DFT results

MgSiPAs [I212121, #24] | HSE06 | theoretical band gap: 1.9 eV
27R-SiC | GW (G₀W₀@r²SCAN) | theoretical band gap: 2.9 eV [lab value: SiC (α (hexagonal), P63mc): band gap 3.0 eV]
Na2HfSO6 [R-3] | MACE-MPA-0 (machine-learned potential) | lowest optical phonon at the zone centre (negative if imaginary): 45.43 cm⁻¹
CaCu [Cmcm] | BEEF-vdW | density of states within about 0.2 eV of the Fermi level: 0.579 states/eV per atom | mean Fermi velocity: 5.232 10⁵ m/s
zincite (ZnO) | LDA (remark: without LO-TO splitting) | highest zone-center phonon: 555 cm-1 [lab value: highest zone-centre phonon 551.7 cm⁻¹ (single crystal, 10 K, inelastic neutron scattering)]
Nb2C [Pnnm] | MACE-MPA-0 (machine-learned potential) | volume: 14 Å³/atom
ordered ZnS0.75Se0.25 [P-4m2, #115] | GGA-PBEsol | theoretical smallest direct gap: 1.772 eV
Pb4Te2Br3Cl [Cm] | rVV10 | formation energy: -0.9 eV/atom
W2SrBa2O9 [R-3m, #166], sheared by +3.38% between the [1-100] and [0001] axes | SCAN0 | theoretical band gap: 5.1 eV
InCuSiTe4 [I-4, #82] | GGA-PBEsol (remark: without LO-TO splitting) | highest zone-center phonon: 347 cm-1
SnGe6Pb [R3m, #160] | HSE06 | density of states within about 0.2 eV of the Fermi level: 0.130 states/eV per atom
GaPd4 [Cmmm, #65], using the Pd4Si cell parameters | HSE06 | density of states within about 0.2 eV of the Fermi level: 0.335 states/eV per atom
SnY2S [R-3m, #166] | HSE06 | formation energy: -1.5 eV/atom
ordered Ge0.75Si0.25 [P-4m2, #115], uniaxially strained by -1.5% along [001] | PBEsol on HSE06 bands + SOC (remark: doubtful) | electron mobility at 300 K (mean over directions): 1811 cm²/(V s) | electron mobility at 300 K (along the stress): 520.0 cm²/(V s) | electron mobility at 300 K (across the stress, on average): 2457 cm²/(V s) | hole mobility at 300 K (mean over directions): 4302 cm²/(V s) | hole mobility at 300 K (along the stress): 6501 cm²/(V s) | hole mobility at 300 K (across the stress, on average): 3203 cm²/(V s) [lab value: Ge0.75Si0.25 (alloy, Fd-3m): electron mobility 370 cm²/(V s) (2.9e+16 carriers per cm³)]
ZrMnAg2Se4 [Fmm2, #42] | PET-OMat-S+D3(BJ) (machine-learned potential) | formation energy: -0.5 eV/atom
PdEuGe3 [I4mm, #107] | SevenNet-l3i5 (machine-learned potential) | lowest optical phonon at the zone centre (negative if imaginary): 45.85 cm⁻¹
GaN [R3m] | PET-OMAD-S (machine-learned potential) | formation energy: -0.6 eV/atom [lab value: GaN (P63mc): formation enthalpy -160 kJ/mol, or -0.85 eV/atom]
CS14 [R-3m, #166], at a pressure of 6 GPa | HSE06+D3 | volume: 20 Å³/atom [lab value: CS14 (R-3m) at ambient pressure: volume 25.30 Å³/atom (diffraction)]
CdSn4SeTe4 [R3m, #160] | HSE12 | theoretical band gap: 0.4 eV
WMn2 [C2/m, #12] | SevenNet-l3i5 (machine-learned potential) | shear modulus (Hill average): 73.63 GPa | Young's modulus (Hill average): 202.3 GPa | Poisson's ratio (Hill average): 0.374 | longitudinal speed of sound in a polycrystal: 5.317 km/s | transverse speed of sound in a polycrystal: 2.386 km/s | elastic Debye temperature: 344.6 K
AlFe2Ge [P4/mmm, #123] | PBEsol+SOC | density of states within about 0.4 eV of the Fermi level: 0.887 states/eV per atom | largest spin moment on one atom: 0.077 μB | largest orbital moment on one atom, in size: 0.005 μB | energy of mixing from FeAl and FeGe in the Pm-3m structure: -62.18 meV/atom
Pd2PtSc [P4/mmm, #123] | SCAN | volume: 15 Å³/atom
InS [R-3m, #166], (0001) in-plane biaxial strain of -3%, no out-of-plane cell relaxation | rev-vdW-DF2 (remark: without LO-TO splitting) | highest zone-center phonon: 304 cm-1 [lab value: unstrained InS (Pnnm): highest zone-centre phonon 317.6 cm⁻¹ (single crystal, 300 K, Raman scattering)]
Au2ScZr [P4mm, #99] | HSE06 | volume: 20 Å³/atom